DFT results

formula  symmetry  case  observed  theory  remark  result
BiSe  P63/mmc  -  -  DFT (PBEsol)  -  density of states within about 0.2 eV of the Fermi energy 0.502 states/eV per atom; mean magnitude of the group velocity on the Fermi surface 8.049 10⁵ m/s
MoTaN  P4/nmm, tetragonal  -1.5% biaxial strain parallel to (110)  unstrained MoTaN (P4/nmm): volume 12.34 Å³/atom (diffraction)  DFT (PBEsol)  -  cell volume per atom 12 Å3/atom
rocksalt ZrN  -  ε_[001] = -0.75%, uniaxial  -  optB88-vdW  -  lowest ω_opt(Γ) (< 0 if imaginary) 474.9 1/cm
TaFeO4  C2/m, monoclinic  -  TaFeO4 (P42/mnm): ordered moment 2.96 μB (for Fe, 77 K)  DFT-LDA  -  largest atomic spin magnetic moment 3.928 μ_B
beta-Ge3N4  P63/m  +0.5% biaxial strain in the (0001) plane  -  DFT (PBEsol)  -  strain energy per atom 0.599 meV atom⁻¹; avg. in-plane stress (+ = tension) 2.031 GPa
ordered ZnGe0.5Si0.5N2  P2_1, monoclinic  under biaxial strain of +4.5% in the (100) plane, other dimensions fixed  -  PET-OMat-S (machine-learned potential)  -  strain energy per atom 53.87 meV atom⁻¹; avg. in-plane stress (+ = tension) 15.43 GPa
Cu2O  Fm-3m, cubic  -  -  DFT (PBEsol)  -  density of states within about 0.2 eV of the Fermi energy 0.953 states/eV per atom; mean magnitude of the group velocity on the Fermi surface 1.214 10⁵ m/s
PtAgCu3  R3m  -  -  EAM (force field)  -  bulk modulus B0 125 GPa
HgMnF4  I4/mcm, tetragonal  -  -  PBE+U  -  cell volume per atom 14 Å3/atom
ordered SbSBr0.25I0.75  Pm, monoclinic  ε_[001] = -0.5%, uniaxial  -  HSE06@PBE  -  computed Eg 2.1 eV
FeB-type TiSi  Pnma, orthorhombic  +3% biaxial strain parallel to (100)  -  MACE-MPA-0 (machine-learned potential)  -  strain energy per atom 18.22 meV atom⁻¹; avg. in-plane stress (+ = tension) 6.517 GPa
FeMn3As4  Pm, monoclinic  -  -  SevenNet-l3i5 (machine-learned potential)  without LO-TO splitting  top zone-centre optical mode 257 1/cm
AuAg3In  R3m  +1.5% biaxial strain in the (0001) plane, other dimensions held  -  DFT (PBEsol)  doubtful  density of states within about 0.2 eV of the Fermi energy 0.324 states/eV per atom; strain energy per atom 5.151 meV atom⁻¹
ordered ZrGe0.5Si0.5O4  I-4, tetragonal  ε_[100] = -3%, uniaxial  -  DFT-LDA  -  hole effective mass (harmonic mean over directions) 1.317 m_0; strain energy per atom 8.788 meV atom⁻¹; uniaxial stress (tension positive) -9.086 GPa
Pt3CoSi4  Pm, monoclinic  -  -  PW91  -  density of states within about 0.2 eV of the Fermi energy 0.282 states/eV per atom
CuFe5Se6  P-3m1  -2% uniaxial strain along [11-20]  -  DFT (PBEsol)  -  lattice parameter a 3.723 Å; cell parameter along the c axis 15.17 Å; theoretical density 7.623 g/cm^3; mean nearest-neighbour distance 2.427 Å; shortest center-to-vertex distance in the Cu coordination polyhedron 2.548 Å; distance from copper to the furthest atom in its first coordination sphere 2.674 Å